Simulation summary

## VNi5 (C2/m, monoclinic), +1% axial strain in the [001] direction
r²SCAN+rVV10 results
atomic volume: 10.6 Å³ per atom

## CdZn3O4 (P-4m2, tetragonal)
DFT (r2SCAN) results
atomic volume: 12.8 Å³ per atom

## SrHgAsH (P3m1, trigonal)
MACE-MPA-0+D3(BJ) (machine-learned potential) results
atomic volume: 20.8 Å³ per atom

## ZrOs (R-3m)
DFT-PBEsol results
atomic volume: 17.1 Å³ per atom
lab value: ZrOs (Pm-3m): volume = 17.37 Å³/atom (diffraction)

## ScIn2GaN4 (C2/m, monoclinic), -1.5% isotropic strain within the (010) plane
PET-MAD-S 1.6 (machine-learned potential) results
atomic volume: 11.2 Å³ per atom

## FrCs2ScF6 (I4/m)
DFT (r2SCAN) results
atomic volume: 22.4 Å³ per atom

## CuGaCl4 (I-4, tetragonal)
hybrid DFT (HSE06) results
atomic volume: 28.3 Å³ per atom
lab value: CuGaCl4 (P-42c): volume = 24.90 Å³/atom (288 K, diffraction)

## BaSr3Zn2 (P4mm, tetragonal)
r²SCAN+SOC results
atomic volume: 38.9 Å³ per atom

## CaMgZn2Al (I-4m2)
DFT (r2SCAN) results
atomic volume: 20.6 Å³ per atom

## NbS2 (Cm, monoclinic)
optPBE-vdW results
atomic volume: 20.3 Å³ per atom

## ScRu2P2 (I4/mmm, tetragonal)
DFT (r2SCAN) results
atomic volume: 14.7 Å³ per atom

## CuGeSb (P213)
HISS results
atomic volume: 19.5 Å³ per atom

## MgPtCuSn (F-43m)
optPBE-vdW results
atomic volume: 17.1 Å³ per atom

## Sc3Sn (P63/mmc)
hybrid DFT (HSE06) results
atomic volume: 22.9 Å³ per atom

## Zr2Si (I4/mcm, tetragonal)
DFT (r2SCAN) results
atomic volume: 19.4 Å³ per atom
lab value: volume = 19.29 Å³/atom (diffraction)

## CdIn2SiO6 (R3, rhombohedral)
optB88-vdW results
atomic volume: 11.9 Å³ per atom

## Mg2HgCd3S3Te3 (P31m)
hybrid DFT (HSE06) results
atomic volume: 29.5 Å³ per atom

## Mg2ZnO3 (C2/m, monoclinic)
MACE-MPA-0 (machine-learned potential) results
atomic volume: 9.8 Å³ per atom

## Mg2Sc6C (Fm-3m, cubic)
MS1 results
atomic volume: 22.3 Å³ per atom

## WRu3 (P4/mmm, tetragonal)
DFT-PBEsol results
atomic volume: 14.0 Å³ per atom

## Ba4SeSH4 (Cmmm)
DFT (r2SCAN) results
atomic volume: 23.6 Å³ per atom

## TiSi3C4 (R3m)
PET-OMAD-S (machine-learned potential) results
atomic volume: 11.0 Å³ per atom

## HfO2 (C2/m, monoclinic)
vdW-DF-cx results
atomic volume: 14.3 Å³ per atom
lab value: HfO2 (P21/c): volume = 11.53 Å³/atom (diffraction)

## Y3Rh2Ag (P4/mmm, tetragonal), +0.75% isotropic strain within the (001) plane
DFT (r2SCAN) results
atomic volume: 21.4 Å³ per atom

## tetragonal CHN, P = 6 GPa
r²SCAN+D3(BJ) results
atomic volume: 9.3 Å³ per atom

## LaYCuZn (F-43m, cubic)
hybrid DFT (HSE06) results
atomic volume: 24.3 Å³ per atom

## Ba2ReH7 (Cm, monoclinic), -0.8% isotropic strain within the (001) plane
DFT (r2SCAN) results
atomic volume: 14.3 Å³ per atom

## CaCN2 (R-3m)
DFT-PBEsol results
atomic volume: 14.3 Å³ per atom
lab value: volume = 14.54 Å³/atom (diffraction)

## InAl3P3Bi (P3m1, trigonal), P = 3 GPa
PET-MAD-S 1.6 (machine-learned potential) results
atomic volume: 23.4 Å³ per atom

## GaBAs2 (R3m, rhombohedral), P = 5 GPa
DFT-PBEsol results
atomic volume: 17.1 Å³ per atom

## Bi3SbSi2O10 (P1)
MACE-MPA-0+D3(BJ) (machine-learned potential) results
atomic volume: 14.0 Å³ per atom

## Ba4SbI5 (C2/m, monoclinic)
PBEsol0+SOC results
atomic volume: 49.3 Å³ per atom